crystal  space group  system  functional  result  experiment
ordered Cd0.25Zn0.75Se  P-43m  -  PBEsol  density 5.441 g/cm³; mean NN distance 2.475 Å; lattice constant a 5.755 Å; mean distance between the selenium site and the 4 closest atoms 2.494 Å  -
TaRuS4  P21/c  -  PBE  density 6.694 g/cm³; mean NN distance 2.386 Å; lattice constant a 5.954 Å; b lattice parameter 5.822 Å; length of lattice vector c 5.872 Å; conventional-cell β 90.66 °  -
Fe6CoPt5  P4/mmm  -  PBEsol  density 14.60 g/cm³; mean NN distance 2.612 Å; lattice constant a 3.766 Å; length of lattice vector c 10.99 Å; mean distance between the platinum site and the 12 closest atoms 2.646 Å  -
ZnGe2SiO5  P3m1  -  rVV10  density 4.414 g/cm³; mean NN distance 1.941 Å; lattice constant a 2.990 Å; length of lattice vector c 15.49 Å; mean distance between the silicon site and the 6 closest atoms 1.920 Å  -
NaPSSe  R3m  -  PBE  density 3.349 g/cm³; mean NN distance 2.628 Å; lattice constant a 3.725 Å; length of lattice vector c 20.43 Å; mean distance between the phosphorus site and the 6 closest atoms 2.565 Å  -
ordered Ta0.5Nb0.5C  Imm2  -  PBEsol  density 10.92 g/cm³; mean NN distance 2.255 Å  -
titanium dioxide  Fd-3m  +1.2% biaxial strain in the (001) plane  PBEsol  density 1.818 g/cm³; mean NN distance 1.810 Å; shortest O–X distance (X in the first shell) 1.810 Å; longest O–neighbour distance in the first coordination sphere 1.810 Å; out-of-plane strain normal to (001) -1.893 %  unstrained TiO2 (rutile, P42/mnm): density 4.17 g/cm³ (given as specific gravity)
MoSb  Pm-3m  -  PBE  density 9.857 g/cm³; mean NN distance 2.877 Å; lattice constant a 3.322 Å; mean distance between the antimony site and the 8 closest atoms 2.877 Å  -
TaSbO  C2/m  -  PBEsol  density 7.782 g/cm³; mean NN distance 2.153 Å; lattice constant a 20.40 Å; b lattice parameter 3.744 Å; length of lattice vector c 7.599 Å; conventional-cell β 110.4 °  -
W4CoAg  R-3m  -  PBEsol  density 15.69 g/cm³; mean NN distance 2.430 Å; lattice constant a 4.510 Å; length of lattice vector c 16.26 Å; mean distance between the silver site and the 8 closest atoms 2.805 Å  -
NaBaZrBiO6  P42/mmc  -  PBE  density 6.194 g/cm³; mean NN distance 2.268 Å; lattice constant a 5.949 Å; length of lattice vector c 8.433 Å  -
orthorhombic perovskite potassium niobate  -  started as Pm  PBEsol  density 4.668 g/cm³; mean NN distance 2.075 Å; lattice constant a 3.960 Å; b lattice parameter 5.678 Å; length of lattice vector c 5.696 Å; shortest interatomic distance involving Nb 1.884 Å  density 4.62 g/cm³ (distorted perovskite), a = 4.007 Å (perovskite, on the paper's own axes)
ordered Hf0.5Zr0.5O2  P-4m2  -  PBE  density 8.113 g/cm³; mean NN distance 2.072 Å; lattice constant a 3.605 Å; length of lattice vector c 5.255 Å; mean distance between the zirconium site and the 4 closest atoms 2.077 Å  -
gold  I4/mmm  -  PBEsol  density 19.10 g/cm³; mean NN distance 2.832 Å; lattice constant a 3.452 Å; length of lattice vector c 2.873 Å; shortest interatomic distance involving Au 2.832 Å  Au (Fm-3m): density 19.3 g/cm³ (pure)
gadolinium oxide  P6/mmm  -  PBE  density 6.073 g/cm³; mean NN distance 2.342 Å; lattice constant a 6.064 Å; length of lattice vector c 3.113 Å; mean distance between the gadolinium site and the 6 closest atoms 2.342 Å  Gd2O3 (cubic, Ia-3): density 7.618 g/cm³
CaTiO3  Pnma  -  LDA  density 4.203 g/cm³; mean NN distance 2.008 Å; lattice constant a 5.398 Å; b lattice parameter 7.527 Å; length of lattice vector c 5.288 Å; mean distance between the titanium site and the 6 closest atoms 1.939 Å  density 4.02 g/cm³ (298 K), a = 3.8 Å (perovskite, pseudocubic cell, true symmetry lower, on the paper's own axes)
Re2Mo2S7Se  P3m1  -  PBE+D3(BJ)  density 6.974 g/cm³; mean NN distance 2.407 Å; lattice constant a 3.137 Å; length of lattice vector c 24.24 Å; mean distance between the rhenium site and the 6 closest atoms 2.434 Å  -
In2AlNAs2  P3m1  -  PBEsol  density 5.316 g/cm³; mean NN distance 2.322 Å; lattice constant a 3.929 Å; length of lattice vector c 9.825 Å; mean distance between the nitrogen site and the 4 closest atoms 2.289 Å  -
CoPt2Si6  Immm  -  PBEsol  density 7.784 g/cm³; mean NN distance 2.345 Å; lattice constant a 3.916 Å; b lattice parameter 5.691 Å; length of lattice vector c 11.82 Å; mean distance between the platinum site and the 8 closest atoms 2.482 Å  -
PtCuGa2  P4/mmm  -  PBEsol  density 11.65 g/cm³; mean NN distance 2.649 Å; lattice constant a 3.227 Å; mean distance between the copper site and the 8 closest atoms 2.640 Å  -
NbWS4  P-6m2  -  rVV10  density 5.806 g/cm³; mean NN distance 2.471 Å; lattice constant a 3.292 Å; length of lattice vector c 12.34 Å; mean distance between the sulfur site and the 3 closest atoms 2.471 Å  -
GeSSe  P3m1  -  PBE+D3(BJ)  density 4.898 g/cm³; mean NN distance 2.480 Å; lattice constant a 3.507 Å; length of lattice vector c 5.845 Å; mean distance between the germanium site and the 6 closest atoms 2.493 Å  GeSSe (α): density 4 g/cm³
B2 NiMn  Pm-3m  -  PBE  density 7.589 g/cm³; mean NN distance 2.528 Å; lattice constant a 2.919 Å; mean distance between the manganese site and the 8 closest atoms 2.528 Å  a = 2.97 Å (β, cubic, powder, precipitate isolated from aged Fe-Ni-Mn martensite, X-ray diffraction)
GeSc2Te4  Cccm  -  PBEsol  density 5.724 g/cm³; mean NN distance 2.879 Å; lattice constant a 8.282 Å; b lattice parameter 11.53 Å; length of lattice vector c 8.174 Å  -
Pd2Ni5  Immm  -  PBE  density 9.775 g/cm³; mean NN distance 2.503 Å; lattice constant a 2.633 Å; b lattice parameter 3.550 Å; length of lattice vector c 18.40 Å; mean distance between the palladium site and the 12 closest atoms 2.628 Å  -
Ca3BiPO8  R3m  -  PBEsol  density 4.589 g/cm³; mean NN distance 1.873 Å; lattice constant a 5.718 Å; length of lattice vector c 18.72 Å; mean distance between the bismuth site and the 4 closest atoms 1.948 Å  -
L12 Ni3Pt  Pm-3m  -  PBE  density 12.62 g/cm³; mean NN distance 2.584 Å; lattice constant a 3.655 Å; mean distance between the nickel site and the 12 closest atoms 2.584 Å  a = 3.646 Å (295 K)
CdSn5Se6  Pmm2  -  rVV10  density 5.844 g/cm³; mean NN distance 2.918 Å; lattice constant a 4.268 Å; b lattice parameter 12.80 Å; length of lattice vector c 6.134 Å; mean distance between the selenium site and the 3 closest atoms 2.963 Å  -
FeNiO2  Imma  -  PBE  density 6.224 g/cm³; mean NN distance 2.117 Å; lattice constant a 6.020 Å; b lattice parameter 8.572 Å; length of lattice vector c 6.061 Å  -
scandium tantalate  P-4m2  -  PBEsol  density 7.725 g/cm³; mean NN distance 2.010 Å; lattice constant a 3.480 Å; length of lattice vector c 5.145 Å; mean distance between the tantalum site and the 4 closest atoms 1.973 Å  -
PZT 50/50  P4mm  -  PBEsol  density 7.968 g/cm³; mean NN distance 2.038 Å; lattice constant a 5.634 Å; length of lattice vector c 4.264 Å; mean distance between the lead site and the 12 closest atoms 2.918 Å  -
WPBr  P-6m2  -  PBE+D3(BJ)  density 9.192 g/cm³; mean NN distance 2.546 Å; lattice constant a 3.166 Å; length of lattice vector c 12.27 Å; mean distance between the phosphorus site and the 3 closest atoms 2.445 Å  -